Simulation summary

intermetallic Hf2RuAu6 [C2/m]; PET-OMat-S (machine-learned potential); atomic volume: 17.9 Å3/atom
Cd4ZnSTe2Se2 [C2]; Stillinger-Weber (force field); atomic volume: 28.4 Å3/atom
silver cadmium gallium selenide (AgCdGaSe3) [Cc]; r²SCAN; atomic volume: 26.2 Å3/atom
Al2OSe2 [Imm2]; HSE; atomic volume: 23.4 Å3/atom
titanium tin oxide (Ti3SnO8) [Immm]; HSE; atomic volume: 10.8 Å3/atom
hafnium nickel aluminum antimonide (Hf2Ni2AlSb) [I-42d]; r²SCAN; atomic volume: 17.9 Å3/atom
ScTe3 [Cmcm]; rVV10; atomic volume: 29.4 Å3/atom
Ga4AsPSb2 [P-1]; GGA-PBEsol; atomic volume: 20.3 Å3/atom
lanthanum ytterbium oxide (LaYbO3) [Pnma]; r²SCAN; atomic volume: 14.8 Å3/atom [measured: LaYbO3 (Pna21): volume 14.65 Å³/atom (diffraction)]
intermetallic Y2IrNi [P2_1/m]; PET-OMat-S (machine-learned potential); atomic volume: 21.0 Å3/atom
ScCuOS [R-3m]; HSE; atomic volume: 13.7 Å3/atom
Ta4SeS11 [Pm]; rev-vdW-DF2; atomic volume: 18.9 Å3/atom